Simulation summary

DFT (PBE) run on Cs6OCl4 (No. 167) finished: formation energy = -1.73 eV/atom
DFT (PBE) run on Ba5Cr2Al3Sn (No. 187) finished: lattice constant a = 6.298 Å, lattice constant c = 10.79 Å
PBE+D3(BJ) run on Mo3ReS8 (No. 44), -1% (001) biaxial strain finished: longest distance from Re to its first shell of neighbours = 2.401 Å, strain normal to the (001) plane = 0.310 %
GW (G0W0 from PBE) run on altaite (lead monotelluride), +1.5% uniaxial deformation along [111] finished: calculated smallest direct gap = 1.151 eV; vs lab value: unstrained PbTe (rocksalt, Fm-3m): smallest direct gap 0.32 eV (300 K, direct)
HSE06@PBE run on calcium nitride chloride (No. 166), -1% uniaxial deformation along [0001] finished: calculated smallest direct gap = 3.661 eV
DFT (PBEsol) run on LiAs (P212121), at 3 GPa finished: lattice constant a = 5.175 Å, density = 4.106 g/cm³, mean distance to the nearest neighbour = 2.530 Å, mean distance from the Li site to its first shell of neighbours = 2.695 Å; vs lab value: LiAs (monoclinic, P21/c) at ambient pressure: density 3.77 g/cm³ (X-ray)
rev-vdW-DF2 run on ordered HgBr0.5I0.5 (No. 107) finished: volume = 33.8 Å³/atom
DFT (PBE) run on Nb2CN (No. 123) finished: volume = 11.0 Å³/atom
revPBE+D3(BJ) run on cesium strontium chloride (No. 1) finished: calculated band gap = 5.27 eV
HSE06@PBE run on HgZnS2 (R3m), at 2 GPa finished: calculated band gap = 1.35 eV
DFT (r2SCAN) run on CsBi2 (No. 227) (remark: doubtful: the k-mesh, or the interpolation on it, may be too coarse) finished: density of states within about 0.2 eV of the Fermi level = 0.682 states/eV per atom
AM05 run on hcp elemental iron, -1.5% uniaxial deformation along [11-20] (remark: doubtful) finished: density of states within about 0.2 eV of the Fermi level = 1.241 states/eV per atom, mean Fermi velocity = 3.657 10⁵ m/s
PBE+U run on Ba4MoCr3O12 (I4/mmm) finished: formation energy = -2.66 eV/atom
DFT (PBEsol) run on ZrSn3S8, freestanding sheet, biaxially strained in plane by +1.2% finished: hole mass (harmonic mean over directions) = 0.366 m_e, energy relative to the unstrained cell = 2.827 meV/atom, mean in-plane stress, positive in tension = 0.987 N/m
PBE0 run on AuAlTeSe (No. 25), under an applied pressure of 4 GPa finished: calculated smallest direct gap = 0.362 eV
DFT (PBE) run on zinc-blende ZnSe (F-43m), +1% uniaxial strain along [111] finished: volume = 24.5 Å³/atom; vs lab value: unstrained ZnSe (F-43m): volume 22.55 Å³/atom (diffraction)
DFT (PBE) run on ordered W0.25Mo0.75S1.5Se0.5 (No. 8) finished: hole mass (harmonic mean over directions) = 0.804 m_e
PW91 run on Sn4AlInN2 (P-6m2) (remark: doubtful: it includes the strain energy of another functional's geometry) finished: formation energy = 0.34 eV/atom
PBEsol+D3(BJ) run on sodium monosulfide (No. 194), under an applied pressure of 8 GPa finished: mean electron effective mass = 0.26 m_e
DFT (PBE) run on Pb2HfNbO6 (No. 123) finished: density of states within about 0.2 eV of the Fermi level = 0.360 states/eV per atom
DFT (PBEsol) run on K2WO4 (C2/m), at 6 GPa (remark: doubtful) finished: mean electron effective mass = 1.50 m_e
DFT (PBEsol) run on IrNi3Ge2Si2 (No. 6), +1.5% (100) biaxial strain finished: longest distance from Ge to its first shell of neighbours = 2.803 Å, strain normal to the (100) plane = -1.413 %
MACE-MPA-0 (machine-learned potential) run on TaWCSi (C2/m) finished: volume = 12.9 Å³/atom
MEAM (force field) run on Pt3Fe (No. 65), +4.5% (001) biaxial strain finished: energy relative to the unstrained cell = 55.34 meV/atom, mean in-plane stress, positive in tension = 13.21 GPa